monoclinic ordered CsAgSi₀.₅Ge₀.₅O₃ (C2, monoclinic) was studied in MACE-MPA-0+D3(BJ) (machine-learned potential) (remark: without LO-TO splitting), where its maximum zone-center phonon frequency (no LO-TO splitting) equals 958 cm^-1. ilmenite-type zinc metagermanate (R3̄, rhombohedral) was studied in PBE+U, where its average volume per atom equals 10.4 A^3/atom. Within DFT-HSE06, a sheet of ClIn₂Sb (remark: doubtful) is found to have an electron affinity (EA) of 3.75 eV. Within EAM (force field), tetragonal Ag₃Fe₂Pd₃ (P4mm, tetragonal) is found to have a bulk modulus B0 of 143 GPa. trigonal Ga₂NP (P3m1, trigonal) was studied in PET-OMAD-S (machine-learned potential), where its modulus of rigidity (Hill average) equals 55.02 GPa, its Hill-averaged Young's modulus equals 141.2 GPa, its C11 equals 174.9 GPa, its C12 equals 68.32 GPa, its C13 equals 63.61 GPa and its C33 equals 244.2 GPa. rhombohedral ordered In₁.₅Al₀.₅O₃ (R3, rhombohedral) was studied in DFT-PBE, where its density ρ equals 6.524 g cm⁻³, its mean NN distance equals 2.015 Å, its unit cell dimension a equals 5.381 Å, its lattice parameter c equals 14.23 Å and its average nearest-neighbor distance at the 6-coordinate Al site equals 1.970 Å. rhombohedral CaMnS₂ (R3m, rhombohedral) was studied in SevenNet-0 (machine-learned potential) (remark: not the ground state), where its average volume per atom equals 26.6 A^3/atom. Nb3Cr2N5 (C2/m) was studied in DFT-PBE, where its DOS within ~0.2 eV of EF equals 0.475 states/eV per atom, its spin polarisation near the Fermi level equals 18.17 %, its modulus of rigidity (Hill average) equals 126.0 GPa, its Hill-averaged Young's modulus equals 327.4 GPa, its largest on-site spin moment equals 2.175 μB and its Poisson's ratio (Hill) equals 0.299. Within DFT-PBEsol, In4PAs2Sb (I-42m) is found to have an E_form of -0.16 eV atom⁻¹. Within DFT-PBEsol, rhombohedral Al₃N₇Sc₄ (R3̄m, rhombohedral) (biaxially strained by -1% in the (0001) plane) is found to have a me* of 0.31 m_e. tetragonal Br₆PbSnTl₂ (P4/m, tetragonal) (under 4 GPa) was studied in SevenNet-l3i5 (machine-learned potential), where its average volume per atom equals 33.1 A^3/atom. Ga2AsN (R3m) was studied in DFT-PBE (remark: doubtful), where its direction-averaged Drude plasma frequency equals 2.329 eV and its unscreened plasma energy in the basal plane equals 2.637 eV. rhombohedral Sc (scandium) (R3̄m, rhombohedral) was studied in DFT-PBEsol, where its average volume per atom equals 23.6 A^3/atom. Measurements on Sc (P63/mmc) find a volume of 24.97 Å³/atom (diffraction). WMo3S8 (Imm2) (+1% biaxial strain in the (010) plane) was studied in PET-OMat-S+D3(BJ) (machine-learned potential), where its average volume per atom equals 17.8 A^3/atom. rhombohedral O₃SbTl (R3̄, rhombohedral) was studied in PET-OMAD-S (machine-learned potential), where its average volume per atom equals 17.9 A^3/atom. Experimentally, O3SbTl (P6322) has a volume of 17.40 Å³/atom (diffraction). rhombohedral Au₄GaLa₂Sb (R3̄m, rhombohedral) (biaxially strained by +2.4% in the (101̄0) plane) was studied in DFT-PBEsol, where its average volume per atom equals 22.4 A^3/atom. TeO2 (P42/mnm) was studied in DFT-PBEsol, where its average volume per atom equals 14.4 A^3/atom. In experiments on TeO2 (P42/mnm), the volume is 14.50 Å³/atom (diffraction). Within DFT-PBEsol, CuAu-ordered GaInSb2 (P-4m2) is found to have an average volume per atom of 31.4 A^3/atom. cubic Ba₂CaMoO₆ (Fm3̄m, cubic) was studied in DFT-PBE, where its unit cell dimension a equals 8.456 Å, its density ρ equals 5.567 g cm⁻³, its mean NN distance equals 2.183 Å, its shortest Ba nearest-neighbour distance equals 2.995 Å and its longest center-to-vertex distance in the Ba coordination polyhedron equals 2.995 Å. In the lab, it shows a = 8.376 Å. hexagonal MoP (molybdenum monophosphide) (P6₃/mmc, hexagonal) (biaxially strained by +3% in the (0001) plane) was studied in DFT-r2SCAN, where its total DOS at the Fermi energy equals 0.416 states/eV per atom, its ⟨vF⟩ equals 5.937 10⁵ m/s, its energy relative to the unstrained structure equals 28.33 meV per atom and its half-trace of the in-plane stress tensor (compression negative) equals 9.816 GPa. tetragonal BaBiClMg (P4/nmm, tetragonal) (under 1.5 GPa) was studied in DFT-PBEsol, where its DOS within ~0.2 eV of EF equals 0.296 states/eV per atom. rhombohedral Ca₂NBr (calcium nitride bromide) (R3̄m, rhombohedral) was studied in SevenNet-0 (machine-learned potential), where its average volume per atom equals 20.8 A^3/atom. cubic dipotassium hexabromorhenate (Fm3̄m, cubic) was studied in DFT-PBE (remark: not the ground state), where its unit cell dimension a equals 10.65 Å, its density ρ equals 4.094 g cm⁻³ and its mean NN distance equals 2.806 Å. Experimentally, K2ReBr6 (Fm-3m) has a = 10.385 Å (K2PtCl6 type) and a density of 4.4 g/cm³ (J1_1 type, X-ray density). Within PET-OMat-S (machine-learned potential), orthorhombic CuNiV (Imm2, orthorhombic) (-3% [001] uniaxial strain) is found to have an energy relative to the unstrained structure of 8.354 meV per atom and a uniaxial stress σ (positive in tension) of -8.209 GPa. tetragonal Cu₂GePbS₄ (I4̄, tetragonal) (biaxially strained by +1.2% in the (001) plane) was studied in DFT-PBEsol, where its hole effective mass (harmonic mean over directions) equals 0.817 m_e, its energy relative to the unstrained structure equals 1.007 meV per atom and its half-trace of the in-plane stress tensor (compression negative) equals 0.622 GPa. Within BLYP, tetragonal O₆PbSrZr₂ (P4/mmm, tetragonal) (keeping the BaSrZr₂O₆ lattice) (remark: doubtful) is found to have a me* of 0.89 m_e. Within revPBE, hexagonal CuTi (P6̄m2, hexagonal) (under 5 GPa) is found to have a DOS within ~0.2 eV of EF of 1.172 states/eV per atom and a ⟨vF⟩ of 2.732 10⁵ m/s. Within GW (G₀W₀@PBE), tetragonal ordered KBr₀.₅I₀.₅ (P4/mmm, tetragonal) ([100]–[001] shear strain: +6.75%) is found to have a calculated smallest direct gap of 5.315 eV. Within DFT-PBEsol, rhombohedral BaS₂Sn (R3̄m, rhombohedral) is found to have a density ρ of 4.723 g cm⁻³, a mean NN distance of 3.006 Å, a unit cell dimension a of 4.304 Å, a lattice parameter c of 21.05 Å and an average nearest-neighbor distance at the 6-coordinate Ba site of 3.119 Å. Experimentally, BaS2Sn (monoclinic, P21/c) has a density of 4.6298 g/cm³ (X-ray density). monoclinic NaCrO₂ (sodium chromium oxide) (C2/m, monoclinic) was studied in optB86b-vdW, where its total magnetic moment per atom equals 0.00 μ_B/atom. orthorhombic MnSi₂Ti (Pmn2₁, orthorhombic) was studied in PW91, where its DOS within ~0.2 eV of EF equals 0.532 states/eV per atom, its spin polarisation near the Fermi level equals 47.41 % and its largest on-site spin moment equals 0.999 μB. orthorhombic Al₂As₃Ga (Imm2, orthorhombic) (under 6 GPa) was studied in DFT (LDA) (remark: doubtful), where its me* equals 0.30 m_e.